Simulation summary

| Formula | Symmetry | System | Theory | Result | experiment |
|---|---|---|---|---|---|
| Ti5Ge3 | P63/mcm, #193 | - | r2SCAN meta-GGA | formation energy -0.75 eV per atom | formation enthalpy -558.4 kJ/mol, or -0.7234 eV/atom (powder, 298 K, Knudsen effusion mass spectrometry) |
| Be3SrO4 | P-62c, #190 | - | the RPA on formation and cohesion (on r²SCAN's orbitals) | formation energy by the RPA -3.06 eV per atom; cohesive energy by the RPA 5.68 eV per atom | - |
| MgLiH3 | R3c, #161 | - | the RPA on the volume (on r²SCAN's orbitals) | volume by the RPA 9.23 Å³ per atom | - |
| BeCdS2 | Pna21, #33 | - | HSE06 hybrid DFT | calculated least direct gap 3.63 eV; calculated band gap with spin-orbit coupling 3.62 eV | - |
| ZnY4Se3 | I4/mmm, #139 | - | r2SCAN meta-GGA | bulk modulus 74 GPa | - |
| Li2(NH3)8Te2 | P-1 | - | the RPA on formation and cohesion (on r²SCAN's orbitals) | cohesive energy by the RPA 3.17 eV per atom; formation energy by the RPA -0.36 eV per atom | - |
| Nb2ThC2 | C2/c, #15 | - | r²SCAN+DMFT at 600 K with a fixed double counting, paramagnetic | paramagnet's gap by DMFT 0.0 eV; mass enhancement by DMFT 1.06; electronic heat capacity coefficient γ by DMFT, per formula unit 5.3 mJ/(mol K²); instantaneous local moment by DMFT 1.683 μB | - |
| lithium tetrafluoroborate (LiBF4) | P3121, #152 | - | HSE06 hybrid DFT | calculated least direct gap 10.88 eV | - |
| Sr2OCN2 | C2/c, #15 | - | r2SCAN meta-GGA | magnetic moment 0.00 μB per atom | - |
| barium bromate (Ba(BrO3)2) | Fdd2, #43 | - | r2SCAN meta-GGA | formation energy -0.74 eV per atom | Ba(BrO3)2 (phase not stated): formation enthalpy -752.66 kJ/mol, or -0.86676 eV/atom (298 K) |
| Ni4LiSb12 | Im-3, #204 | - | r2SCAN meta-GGA | magnetic moment 0.00 μB per atom | - |
| NaRbO | P4/nmm, #129 | - | the RPA on the volume (on PBEsol's orbitals) | volume by the RPA 17.83 Å³ per atom | - |
| Na2MgBr4 | Cmmm | wavelength: 589 | HSE06 with independent particles, at long wavelengths | long-wave refractive index by independent particles on HSE06's bands 1.69; long-wave birefringence by independent particles on HSE06's bands 0.015 | - |
| Y2PbO2 | I4/mmm, #139 | - | r2SCAN meta-GGA | shear modulus 33 GPa; Young's modulus 85 GPa | - |
| Al2SrSiO3N2 | P212121, #19 | - | r²SCAN, of the electrons alone, at long wavelengths | refractive index 1.811; birefringence 0.029 | - |
| TaGa5La3O14 | P321, #150 | - | r2SCAN meta-GGA | volume 13.4 Å³ per atom | - |